Calculated properties

When BaK2S2 [P-3m1] (-0.5% uniaxial strain along [11-20]) is calculated with DFT-PBEsol, the E_strain is 0.123 meV/atom and the uniaxial stress (tension positive) is -0.174 GPa.

We ran PET-OMat-S (machine-learned potential) on tetragonal Ba2ScTaO6 [P4/mmm] and found that its lowest zone-center optical phonon frequency (negative if imaginary) is -110.4 cm^-1.

We ran DFT-r2SCAN on ScGa3O6 [Cm] (+1% biaxial strain in the (001) plane) and found that its m_e* is 0.31 m_e.

We ran PBEsol+D3(BJ) on zinc-blende tin carbide (uniaxial [110] strain of +1.6%, laterally clamped) and found that its theoretical band gap is 0.77 eV.

We ran PET-MAD-S 1.6 (machine-learned potential) on CsCl-type PdIn (under an applied pressure of 7.5 GPa) and found that its V/N is 16.6 Å³ per atom.

We ran DFT-PBEsol on cubic BaFeO3 [Pm-3m] (spin polarization neglected) (remark: doubtful) and found that its D(E) averaged from about 0.4 eV below to about 0.4 eV above E_F is 1.222 states/eV per atom.

When a 2D sheet of InSbS3 (same cell size and shape as InSbSe3) is calculated with MACE-MPA-0 (machine-learned potential) (remark: without LO-TO splitting), the highest Γ-point phonon frequency is 291 cm^-1.

When monoclinic Na2TaNbAs4 [C2/m] is calculated with DFT-PBE, the formation enthalpy is -0.41 eV/atom.

When monoclinic Mo4S4SeTe3 [Pm] is calculated with r2SCAN+D3(BJ), the theoretical band gap is 0.87 eV.

We ran DFT (LDA) on ScAl2B5P8 [Cm] (remark: doubtful: it includes the strain energy of another functional's geometry) and found that its formation enthalpy is -0.21 eV/atom.

When tetragonal InGaAl2Sb4 [P-4m2] (uniaxially strained by +1% along [110]) is calculated with DFT-PBE, the E_strain is 0.475 meV/atom and the uniaxial stress (tension positive) is 0.498 GPa.

When 8H-zinc sulfide is calculated with HSE06@PBE, the theoretical band gap is 3.43 eV. Measurements on ZnS (P63mc) find a band gap of 3.83 eV (8H).

When orthorhombic BST50 (BaSrTi2O6) [Imm2] (+3.6% (010) biaxial strain) is calculated with DFT-PBE, the hole effective mass m_h* harmonically averaged over directions is 1.378 m_e, the E_strain is 11.66 meV/atom and the mean in-plane normal stress in the tension-positive convention is 3.667 GPa.

We ran GLLB-SC on orthorhombic Tl2ClI [Amm2] (uniaxial [100] strain of -4.5%, laterally clamped) and found that its theoretical band gap is 2.69 eV.

When tetragonal NaZnP [P4/nmm] (uniaxially strained by -3% along [001]) is calculated with DFT-PBE, the uniaxial stress (tension positive) is -2.071 GPa.

We ran DFT-PBE on AgIn [P4/mmm] (+3.6% biaxial strain in the (001) plane) (remark: without LO-TO splitting) and found that its highest Γ-point phonon frequency is 117 cm^-1.

We ran DFT-PBE on hexagonal MoSeTe [P-6m2] (remark: doubtful) and found that its hole effective mass m_h* harmonically averaged over directions is 0.839 m_e.

When tetragonal AuScO2 [P4mm] is calculated with MACE-MPA-0 (machine-learned potential) (remark: doubtful: it includes the strain energy of another functional's geometry), the formation enthalpy is -1.55 eV/atom.

We ran DFT-PBEsol on trigonal Mg2STe [P3m1] and found that its lattice parameter a is 4.277 Å, its c lattice constant is 6.936 Å, its ρ is 3.147 g/cm^3, its mean nearest-neighbor separation is 2.532 Å, its distance from tellurium to the closest atom in its first coordination shell is 2.713 Å and its maximum first-shell Te–neighbour separation r_max is 2.796 Å.

We ran RPBE on monoclinic Mo2SbS2 [P2_1/m] (-2% (001) biaxial strain) and found that its D(E) averaged from about 0.2 eV below to about 0.2 eV above E_F is 0.334 states/eV per atom.

We ran DFT-PBEsol on tetragonal ScCd4 [I4/m] (uniaxially strained by -2% along [001]) and found that its lattice parameter a is 6.760 Å, its c lattice constant is 4.468 Å, its ρ is 8.046 g/cm^3, its mean nearest-neighbor separation is 2.954 Å, its distance from scandium to the closest atom in its first coordination shell is 3.062 Å and its maximum first-shell Sc–neighbour separation r_max is 3.143 Å.

We ran HSE06@PBE on cubic perovskite barium stannate (input structure: Amm2 (No. 38)) and found that its theoretical band gap is 2.52 eV. As measured, it has a band gap of 2.99 eV (cubic perovskite, single crystal, 297 K, indirect, optical transmission).

We ran PBE+U on LiBaMn2F11 [I4/mcm] and found that its V/N is 14.8 Å³ per atom.

We ran rev-vdW-DF2 on tetragonal GeSnS2 [P4mm] and found that its theoretical direct band gap is 0.550 eV.

When monoclinic SnZnO2 [Cm] is calculated with DFT (LDA), the m_e* is 0.65 m_e.

When tetragonal Fe2Pt3Pd3 [P4mm] ((001) in-plane biaxial strain of +2.4%, no out-of-plane cell relaxation) is calculated with EAM (force field), the E_strain is 22.86 meV/atom and the mean in-plane normal stress in the tension-positive convention is 10.36 GPa.

We ran DFT-r2SCAN on Ti2InN MAX phase (uniaxially strained by +1.5% along [0001]) and found that its D(E) averaged from about 0.2 eV below to about 0.2 eV above E_F is 0.503 states/eV per atom, its E_strain is 1.775 meV/atom and its uniaxial stress (tension positive) is 2.957 GPa.

We ran DFT-PBE on ScBN2 [P3m1] (on the lattice of AlBN2) and found that its static dielectric constant is 15.9.

When CaMnFeP2 [I-4m2] (+1% biaxial strain in the (001) plane) is calculated with PET-OMat-S (machine-learned potential), the E_strain is 2.374 meV/atom and the mean in-plane normal stress in the tension-positive convention is 2.503 GPa.

When orthorhombic TaMo2 [Fmmm] (+0.75% (001) biaxial strain) is calculated with MACE-MPA-0 (machine-learned potential), the E_strain is 2.398 meV/atom and the mean in-plane normal stress in the tension-positive convention is 3.055 GPa.

When monoclinic MgZn2O3 [Cm] is calculated with DFT-PBEsol, the formation enthalpy is -1.89 eV/atom.

When polar orthorhombic zirconia (-3.6% (100) biaxial strain) is calculated with rigid-ion Morse (force field), the V/N is 10.9 Å³ per atom. When unstrained ZrO2 (Pca21) is measured, the volume is 11.28 Å³/atom (diffraction).